Al3NP2 (P-4m2) was studied in PET-MAD-S 1.6 (machine-learned potential) (remark: without LO-TO splitting), where its highest-frequency Γ mode without LO–TO splitting equals 602 cm^-1. PtAu2Al (I-4m2) was studied in DFT-PBEsol (remark: without LO-TO splitting), where its highest-frequency Γ mode without LO–TO splitting equals 187 cm^-1. Si2V (Fddd) (biaxial ε∥ = -1%, (100) plane) was studied in SevenNet-l3i5 (machine-learned potential) (remark: without LO-TO splitting), where its highest-frequency Γ mode without LO–TO splitting equals 455 cm^-1. Al6TaTi (C2/m) was studied in DFT-PBEsol (remark: without LO-TO splitting), where its highest-frequency Γ mode without LO–TO splitting equals 355 cm^-1. Within DFT-PBEsol, PtW2 (I4/mcm) (cell parameters taken from W2Co) (remark: without LO-TO splitting) is found to have a highest-frequency Γ mode without LO–TO splitting of 393 cm^-1. Within r2SCAN+D3(BJ), As3PSe6 (Pm) (cell parameters taken from As3PTe6) (remark: without LO-TO splitting) is found to have a highest-frequency Γ mode without LO–TO splitting of 355 cm^-1. AgAuPt2 (P2/m) (biaxial ε∥ = +2%, (001) plane) was studied in PET-MAD-S 1.6 (machine-learned potential) (remark: without LO-TO splitting), where its highest-frequency Γ mode without LO–TO splitting equals 181 cm^-1. AsGaS4 (I-4) (cell parameters taken from InAsS4) was studied in DFT-r2SCAN (remark: without LO-TO splitting), where its highest-frequency Γ mode without LO–TO splitting equals 392 cm^-1. BiCoSe (Pmn21) was studied in DFT-HSE06 (remark: without LO-TO splitting), where its highest-frequency Γ mode without LO–TO splitting equals 280 cm^-1. CsFr3H4Pt2 (Amm2) (biaxial ε∥ = +1.5%, (100) plane) was studied in DFT-r2SCAN (remark: without LO-TO splitting), where its highest-frequency Γ mode without LO–TO splitting equals 1969 cm^-1. Within MACE-MPA-0 (machine-learned potential), Mg3S4Sr (Cmmm) (remark: without LO-TO splitting) is found to have a highest-frequency Γ mode without LO–TO splitting of 309 cm^-1. K2NiF4-type O4Sr2Ti (+1.5% shear deformation between [001] and [110]) was studied in DFT-r2SCAN (remark: without LO-TO splitting), where its highest-frequency Γ mode without LO–TO splitting equals 563 cm^-1. Measurements on unstrained O4Sr2Ti (I4/mmm) find a highest zone-centre phonon of 578 cm⁻¹ (powder, Raman). Within DFT-PBEsol, Cu2RhZn4 (I4/mmm) (remark: without LO-TO splitting) is found to have a highest-frequency Γ mode without LO–TO splitting of 275 cm^-1. Within DFT-PBEsol, LuO8ScTa2 (C2) (remark: without LO-TO splitting) is found to have a highest-frequency Γ mode without LO–TO splitting of 806 cm^-1. Within DFT-r2SCAN, BaLu2O4 (Cmcm) (remark: without LO-TO splitting) is found to have a highest-frequency Γ mode without LO–TO splitting of 599 cm^-1. pyrophyllite dehydroxylate (Al2O11Si4) (+2.25% equibiaxial strain in (001), other strain components zero) was studied in rVV10 (remark: without LO-TO splitting), where its highest-frequency Γ mode without LO–TO splitting equals 1032 cm^-1. Within DFT-PBEsol, AgAl3As2Se2 (P-4m2) (remark: without LO-TO splitting) is found to have a highest-frequency Γ mode without LO–TO splitting of 392 cm^-1. Within GFN1-xTB (tight binding), AsGa4NP2 (Cm) (biaxial ε∥ = +2.4%, (001) plane) (remark: without LO-TO splitting) is found to have a highest-frequency Γ mode without LO–TO splitting of 364 cm^-1. MgHgZn2Te4 (P3m1) was studied in DFT-r2SCAN (remark: without LO-TO splitting), where its highest-frequency Γ mode without LO–TO splitting equals 273 cm^-1. Within DFT (LDA), AlBi2In (Pmmn) (remark: without LO-TO splitting) is found to have a highest-frequency Γ mode without LO–TO splitting of 211 cm^-1. Within DFT-PBEsol, Nb3Rh (Pm-3n) (biaxial ε∥ = -1%, (111) plane) (remark: without LO-TO splitting) is found to have a highest-frequency Γ mode without LO–TO splitting of 283 cm^-1. Within DFT-PBEsol, AsIn4N3 (P3m1) (under uniaxial strain of -3.6% in the [0001] direction, other dimensions fixed) (remark: doubtful: the k-mesh, or the interpolation on it, may be too coarse; without LO-TO splitting) is found to have a highest-frequency Γ mode without LO–TO splitting of 549 cm^-1. CdO3Sn (Pnma) was studied in DFT-PBEsol (remark: without LO-TO splitting), where its highest-frequency Γ mode without LO–TO splitting equals 680 cm^-1. Within PET-MAD-S 1.6 (machine-learned potential), Ge5SiW3 (C2) (remark: without LO-TO splitting) is found to have a highest-frequency Γ mode without LO–TO splitting of 354 cm^-1.